DFT results

Calculations on Sr₅AsP₇ in Cm with GW (G₀W₀@r2SCAN) yield a calculated minimum direct band gap of 2.080 eV.
With HISS, we obtain for CdHg3STe3 in Amm2 (-0.8% biaxial strain in the (001) plane) a calculated minimum direct band gap of 0.478 eV.
With evGW0@r2SCAN, we obtain for Cs₂H₂FCl₃ in Fmm2 a calculated minimum direct band gap of 8.192 eV.
With GLLB-SC, we obtain for cubic HfCaF₆ a calculated minimum direct band gap of 12.56 eV.
Calculations on ordered In₀.₂₅Ga₀.₇₅P₀.₂₅As₀.₇₅ in Pmm2 with QSGW yield a calculated minimum direct band gap of 1.621 eV.
Calculations on ThLiNSe in R3̄m (under +6.75% shear between [112̄0] and [11̄00]) with DFT-PBEsol yield a calculated minimum direct band gap of 1.890 eV.
With DD-r2SCANH, we obtain for NaLi2BrI2 in I4/mmm (at 2 GPa) a calculated minimum direct band gap of 6.732 eV.
Calculations on Ag2HgBr2I2 in P1 (+0.75% biaxial strain in the (010) plane) with PBEsol+D3(BJ) yield a calculated minimum direct band gap of 1.164 eV.
Calculations on BaHfS₃ (barium hafnium sulfide) in C2/m with HSEsol yield a calculated minimum direct band gap of 1.169 eV.
Calculations on CsZnGaF₆ (cesium zinc gallium fluoride) in P312 with DFT-r2SCAN yield a calculated minimum direct band gap of 5.810 eV.
With DFT-HSE06, we obtain for BaCa₃ZnTe₅ (barium calcium zinc telluride) in Cm a calculated minimum direct band gap of 2.183 eV and a hole effective mass (harmonic mean over directions) of 0.390 m₀.
Calculations on β-strontium cyanamide in R3̄m (under +1.8% shear between [112̄0] and [0001]) with DFT-r2SCAN yield a calculated minimum direct band gap of 4.519 eV.
With DFT-PBEsol, we obtain for foordite (tin niobate) a calculated minimum direct band gap of 1.815 eV.
With PBE0, we obtain for Sc2Se3 in Pnma a calculated minimum direct band gap of 1.576 eV. Experiment gives Sc2Se3 (Fddd) a band gap of 2.13 eV.
With DFT (LDA), we obtain for HfSe₂I₂ in C2/m a calculated minimum direct band gap of 1.217 eV.
With HSE03, we obtain for TiNH in F4̄3m a calculated minimum direct band gap of 1.251 eV.
Calculations on Ba₂BiTaO₆ (barium bismuth tantalum oxide) in R3̄ (at 10 GPa) with DFT-HSE06 yield a calculated minimum direct band gap of 3.416 eV. Experiment gives Ba2BiTaO6 (R-3) a band gap of 3.2 eV (film, 40 nm, optical absorption).
Calculations on YScIn₂N₄ (yttrium scandium indium nitride) in C2/m ((001) plane strained biaxially by -1.2%) with DD-PBE0 yield a calculated minimum direct band gap of 2.903 eV.
Calculations on ordered Si₀.₅Ge₀.₅ in P3m1 ((0001) plane strained biaxially by +3%) with M05-2X yield a calculated minimum direct band gap of 2.361 eV.
With DFT-HSE06, we obtain for ordered Sc₀.₂₅Ga₀.₂₅Al₀.₅N in Pmm2 ((001) in-plane biaxial strain of +2%, no out-of-plane cell relaxation) a calculated minimum direct band gap of 3.827 eV.
Calculations on ordered GeS₀.₅Se₁.₅ in Cm with GW (G₀W₀@r2SCAN) yield a calculated minimum direct band gap of 2.914 eV.
With DFT-PBEsol, we obtain for Ti₃Si₄C₇ in R3m ((101̄0) plane strained biaxially by +1%) a calculated minimum direct band gap of 1.122 eV.
With DFT-HSE06, we obtain for ordered Cd₀.₅Hg₀.₂₅Mg₀.₂₅Se in Pmm2 (at the lattice parameters of Cd₂HgMgS₄) a calculated minimum direct band gap of 1.709 eV.
Calculations on Mg2Zn3CdSe4Te2 in P1 with DD-RSH-CAM+SOC yield a calculated minimum direct band gap of 2.499 eV.